Calculated properties

PBEsol predicts that anticotunnite Li2O (uniaxial [100] strain of -0.8%) has an atomic volume of 7.6 Å³ per atom. In experiments on unstrained Li2O (Fm-3m), the volume is 8.23 Å³/atom (diffraction).

PET-OMat-S (machine-learned potential) predicts that CrNi5 (P4/mmm) has an atomic volume of 10.8 Å³ per atom.

r2SCAN+SOC gives NbMo3CN3 (P3m1) an atomic volume of 10.3 Å³ per atom.

rVV10 predicts that BI3 (P63/m) has an atomic volume of 37.2 Å³ per atom. In experiments on it, the volume is 38.96 Å³/atom (diffraction).

HSE06+D3(BJ) predicts that MgAcSiBr (R-3m) has an atomic volume of 29.1 Å³ per atom.

r2SCAN predicts that CuGaTe2 (Cm) has an atomic volume of 27.5 Å³ per atom.

PET-OMAD-S (machine-learned potential) gives Hg4S2SeTe (Cm) an atomic volume of 23.1 Å³ per atom.

PET-OMAD-S (machine-learned potential) gives ScN (P-6m2) an atomic volume of 11.4 Å³ per atom. As measured, ScN (Fm-3m) has a volume of 10.94 Å³/atom (diffraction).

PBEsol predicts that ZrAg4 (I4/m) has an atomic volume of 17.4 Å³ per atom.

LDA predicts that BaGeN (R-3m) has an atomic volume of 23.2 Å³ per atom.

PBEsol predicts that Ru5NiAl6 (P4/mmm) has an atomic volume of 13.0 Å³ per atom.

r2SCAN+D3(BJ) gives AlN (P42/mnm) an atomic volume of 10.7 Å³ per atom. In the lab, AlN (P63mc) shows a volume of 10.43 Å³/atom (diffraction).